DFT-PBEsol predicts that MoNiGe<sub>2</sub> [P4mm] has an elastic modulus C<sub>44</sub> of -10.19 GPa, a direction-averaged Drude plasma frequency of 4.707 eV, a Drude ħω_p (ab-plane component) of 5.493 eV, a free-carrier plasma energy in the c direction of 2.475 eV, a (ρλ)_avg over directions of 10.24 10⁻¹⁶ Ω m² and a ρλ perpendicular to the c-axis of 7.701 10⁻¹⁶ Ω m². PET-OMat-S (machine-learned potential) gives BaSr3I4Br4 [Pm] a polycrystalline shear wave velocity of 1.488 km s⁻¹ and a Debye temperature Θ<sub>D</sub> from the average sound velocity of 150.8 K. DFT-PBEsol gives CoIrPt<sub>4</sub> [C2/m] a total magnetic moment per atom of 0.5 Bohr magnetons per atom. DFT-r2SCAN predicts that Ir<sub>2</sub>CoAl<sub>3</sub> [P4/mmm] has a total magnetic moment per atom of 0.1 Bohr magnetons per atom. DFT-PBEsol gives Pt<sub>5</sub>CdP [P4/mmm] a DOS near E<sub>F</sub> (about ±0.2 eV) of 0.439 states/eV per atom. Experimentally, BaZn2P2 (I4/mmm) has a volume of 21.37 Å³/atom (diffraction). DFT-HSE06 predicts that BaZn<sub>2</sub>P<sub>2</sub> [Fmmm] has an average volume per atom of 21 Å^3/atom. rev-vdW-DF2 gives CsAgPtF<sub>6</sub> [P312] an average volume per atom of 22 Å^3/atom. DFT-HSE06 gives BeGaAlSe<sub>4</sub> [I-4] (ε<sub>biax</sub> = +1.6% in the (001) plane, all other strains zero) (remark: without LO-TO splitting) a highest Γ-point phonon frequency of 479 cm⁻¹. Experiment gives unstrained InSb (F-43m) a highest zone-centre phonon of 184.8 cm⁻¹. DFT-PBEsol predicts that zinc-blende indium antimonide [F-43m] (-2% [110] uniaxial strain) (remark: without LO-TO splitting) has a highest Γ-point phonon frequency of 177 cm⁻¹. PBEsol+DMFT predicts that Ti3Cu4 [I4/mmm] (-0.5% uniaxial strain along [001]) has a long-time d-shell moment in the paramagnet (maximum over sites) of 0.370 Bohr magnetons, a highest instantaneous on-site magnetic moment of the d electrons of 1.698 Bohr magnetons and a quasi-particle mass in units of the bare band mass of 1.335. rev-vdW-DF2 gives In<sub>2</sub>BP<sub>3</sub> [I-4m2] (biaxially strained by -1.2% in the (001) plane) an average volume per atom of 20 Å^3/atom. DFT-PBEsol gives Ag<sub>3</sub>PS<sub>4</sub> (silver thiophosphate) [Pmn2<sub>1</sub>] (biaxially strained by -0.5% in the (100) plane) an energy difference ΔE with respect to the unstrained lattice of 0.283 meV per atom and an average of the two in-plane principal stresses (tension taken as positive) of -0.439 GPa.